Simulation summary

Task: estimate the r2SCAN result for Be3CuMo2 (Cmcm).
Answer: volume 11 Å3/atom

Task: estimate the HSE06 result for Cl6SrTi (P4_2/m).
Answer: theoretical lowest direct bandgap 3.43 eV

Q: What does anisotropic Eliashberg theory in PBEsol give for LaNiPb (I4_1md)?
A: The critical temperature within the anisotropic Migdal–Eliashberg formalism is 2.4 K.

Q: What does r2SCAN give for Th3P4-type Nd3Te4 (remark: 4f moments left out)?
A: The net spin moment is 0.0 μB per atom.

Task: estimate the r2SCAN result for AgBi2La (P4/nmm) (wavelength: 633, thickness: 10).
Answer: CIELAB chroma 1, solar absorptance αs (flat surface) 46 %, daylight transmission through a film of thickness 10 nm 22 % and bandwidth of hyperbolic dispersion 0.65 eV

Q: What does a model fitted to full electron-phonon transport (PBEsol, on bands fitted to HSE06's, with spin-orbit coupling) give for CsRbAu2 (Fm-3m) (carriers: holes)?
A: The optimised power factor S²σ for hole doping (directional mean, model calibrated on full matrix elements) is 3.9 μW/(cm K²).

Task: estimate the r2SCAN+D4 result for BiCl3 (Pnnm).
Answer: electron effective mass m* 1.06 mₑ

Q: What does HSE06, of the electrons alone, at long wavelengths give for Na2O6TiW (P31c)?
A: The n_max − n_min is 0.375 and the refractive index is 1.911.

Task: estimate the r2SCAN result for Sr2Au2GaSi (P-6m2).
Answer: density 7.29 g/cm^3, E_compound − E_competing phases 39 meV atom⁻¹, E_coh per atom 3.68 eV/atom and Fermi-level density of states 0.64 per eV per atom

Q: What does r2SCAN give for Ra2SrI6 (Immm)?
A: The density is 4.95 g/cm^3, the E_compound − E_competing phases is 31 meV atom⁻¹ and the E_coh per atom is 3.36 eV/atom.

Q: What does r2SCAN+rVV10 give for RaGa2Te4 (I422) (remark: without LO-TO splitting)?
A: The maximum zone-center phonon frequency (no LO-TO splitting) is 234 cm^-1.

Q: What does r2SCAN+rVV10 give for GeSTe (I2_12_12_1)?
A: The net spin moment is 0.0 μB per atom.

Task: estimate the isotropic Eliashberg theory in r2SCAN result for LiSn2As2 (R-3m).
Answer: superconducting critical temperature Tc from the isotropic Eliashberg equations 2.7 K

Q: What does r2SCAN give for In2Se4Zn (Amm2)?
A: The electron effective mass m* is 0.14 mₑ.

Task: estimate the r2SCAN result for GeNa2O3 (Cmc2_1).
Answer: hydrostatic piezoelectric coefficient dh 5.1 pC/N, lowest principal piezoelectric d coefficient (E ∥ polar axis) -6.4 pC/N, largest shear piezoelectric strain constant 16.4 pC/N and largest squared coupling factor of the thickness-shear mode 12.6 %

Experimentally, O2Si (α-quartz, P3121) has an exciton binding energy of 0.6 eV (single crystal, approximate, absorption edge minus first exciton peak).
Task: estimate the the Bethe-Salpeter equation (on r2SCAN's bands) result for stishovite (O2Si) (P4_2/mnm).
Answer: BSE-calculated electron–hole binding energy of the lowest-lying spin-singlet exciton 0.478 eV and singlet–triplet exchange splitting of the lowest exciton 116.9 meV

Task: estimate the r2SCAN+rVV10 result for AuBa2Li6 (P-3m1).
Answer: volume 29 Å3/atom

Q: What does PBE give for HfNZr (P3m1)?
A: The volume is 16 Å3/atom.

As measured, Sb2O3 (Pccn) has a band gap of 3.32 eV (powder, UV-Vis diffuse reflectance).
Task: estimate the HSE06 result for Sb2O3 (Pccn).
Answer: theoretical electronic band gap 3.2 eV

Task: estimate the r2SCAN+rVV10 result for AuH2P (P3_121).
Answer: formation energy from the elements -0.1 eV/atom

Q: What does optB86b-vdW give for S2Se2Tl2Zn (C2)?
A: The theoretical lowest direct bandgap is 0.18 eV.

Q: What does r2SCAN give for PaRe2 (I4_1/amd)?
A: The volume is 19 Å3/atom.

Task: estimate the HSE06 result for HgLi2Sb2Zn (P-4m2).
Answer: net spin moment 0.0 μB per atom

Q: What does PBEsol give for F5OPb2Y (Imm2)?
A: The volume is 16 Å3/atom.